Within HSE06@PBE, a sheet of ordered GaTe0.5Se0.5 (R3m) (2 layers) is found to have a calculated smallest direct gap of 1.631 eV. Measurements on GaTe0.5Se0.5 (alloy, monoclinic, C2/m) find a band gap of 1.8 eV (nanostructure, photoluminescence). Within HSE06@PBE, a (001)-oriented OSSn surface (P213) (8.6 Å film) is found to have a calculated smallest direct gap of 1.588 eV. Within GLLB-SC, a sheet of BiSbS3 (C2/m) (2 layers) is found to have a calculated smallest direct gap of 1.708 eV. Within DFT-PBEsol, a (110)-oriented cubic cadmium(II) sulfide surface (F-43m) (10.3 Å film) is found to have a calculated smallest direct gap of 1.547 eV. When bulk CdS (zincblende, F-43m) is measured, the band gap is 2.53 eV (300 K, direct).